| Compound | Symmetry | Case | Functional | Calculated band gap [eV] | measured |
|---|---|---|---|---|---|
| RbMgAuTe₂ | #119 | - | DD-RSH-CAM | 2.0 | - |
| Ni₈B₃C | #89 | +1.2% isotropic strain within the (110) plane | HSE06 hybrid DFT | 0.0 | - |
| Ca3Fe2O5Cl2 | I4/mmm | - | WC | 0.0 | band gap = 2.08 eV (ellipsometry) |
| Ag₁₅P₄S₁₆Cl₃ | #220 | - | DFT (PBEsol) | 1.2 | - |
| Ba₂TiRuO₆ | #123 | ordered P4/mmm structure with 67% unlike-atom pairs | r2SCAN meta-GGA | 0.0 | - |
| Ni2CuSn4 | R-3m | - | vdW-DF3-opt2 | 0.0 | - |
| ReCl₆ | #162 | -1% isotropic strain within the (0001) plane | rev-vdW-DF2 | 0.0 | - |
| CuMnO₂ | #2 | uniaxially strained by +1% along [100] | HSE06 hybrid DFT | 2.0 | - |